Calculated properties

r2SCAN meta-GGA predicts that a thin film exposing the (110) face of BP (approximately 10 Å thick) has an IP of 5.8 eV.
PBE+D3(BJ) gives an atomically thin sheet of TiSSe (space group No. 164) (1L) an IP of 6.1 eV.
HSEsol gives the (110) chalcopyrite CuInSe2 surface (4.1 Å thick layer) an IP of 6.0 eV. Experimentally, CuInSe2 (I-42d) has an ionisation energy of 5.65 eV (single crystal, (011) face, photoelectron spectroscopy).
PBEsol+D3(BJ) gives an atomically thin sheet of ordered Mg0.5Zn0.5Cl2 (space group No. 12) (1L) an IP of 8.1 eV.
r2SCAN meta-GGA predicts that Fe_W (next to 6 S) in a sheet of W2MoS4Se2 (x_Fe = 25%) has an IP of 5.2 eV.
HSE06@PBE gives the (010) surface of Cd4S2SeTe (space group Cm) (4.3 Å film) an IP of 6.5 eV.
HSE06 hybrid DFT predicts that a thin film exposing the (001) face of Ba2SnO4 (thickness of about 13 Å, with substitution of the outermost Ba by Pb) has an IP of 5.9 eV.
DFT (PBE) gives the (110) LiZnN surface (space group No. 216) (10.4 Å thick layer) an IP of 3.7 eV.
TPSS gives the (100) ordered CdSe0.8Te0.2 surface (space group No. 119) (6.7 Å thick layer) an IP of 5.4 eV.
DFT (PBE) gives an atomically thin sheet of WSSe (space group No. 156) (1L) (remark: doubtful) an IP of 5.8 eV.
r2SCAN+D4 predicts that the (11-20) surface of wurtzite MgO (space group P63mc) (8.3 Å film) has an IP of 5.8 eV. Experimentally, MgO (Fm-3m) has an ionisation energy of 6.7 eV (MIES).
HSE06@PBE gives the (010) MgZn2O3 surface (space group No. 44) (14.7 Å thick layer) an IP of 7.6 eV.
DFT (PBE) gives the (11-20) ordered Cd0.5Zn0.5S0.5Se0.5 surface (space group No. 156) (6.2 Å thick layer) an IP of 6.0 eV.
DFT (PBEsol) predicts that the (11-20) InGaAlN3 surface (space group No. 156) (8.1 Å thick layer) has an IP of 5.3 eV.
r2SCAN+D4 gives the (100) ordered AlP0.4As0.6 surface (space group No. 119) (4.0 Å thick layer) an IP of 5.9 eV.
r2SCAN meta-GGA predicts that the (100) surface of Ga4AlP2As3 (space group I-4m2) (5.9 Å film) has an IP of 5.5 eV.
DFT (PBEsol) predicts that the (001) surface of rutile TiO2 (space group P42/mnm) (4.4 Å film) has an IP of 5.4 eV. Experimentally, it has an ionisation energy of 7.36 eV (single crystal, (001) face, photoelectron spectroscopy).
HSE06+D3(BJ) predicts that the (11-20) ordered Ga0.5Al0.5P surface (space group No. 156) (3.8 Å thick layer) has an IP of 6.4 eV.
DFT (PBEsol) predicts that the (11-20) surface of Ga2NP (space group P3m1) (7.0 Å film) has an IP of 5.3 eV.
DFT-LDA predicts that an atomically thin sheet of GeSb2Se2Te2 (remark: doubtful) has an IP of 4.8 eV.
DFT (PBE) predicts that a thin film exposing the (110) face of InP (thickness of about 8 Å, with substitution of the outermost P by N) has an IP of 4.8 eV.
HSEsol gives Mo_W in a sheet of WTe2 (substituted fraction x = 1/12) an IP of 5.1 eV.
r2SCAN meta-GGA predicts that the (001) CaMgO4 surface (space group No. 14) (10.3 Å thick layer) has an IP of 4.8 eV.
HSE06@PBE predicts that the (110) rutile SnO2 surface (13.5 Å thick layer) has an IP of 8.9 eV. Experiment gives SnO2 (P42/mnm) an ionisation energy of 7.9 eV.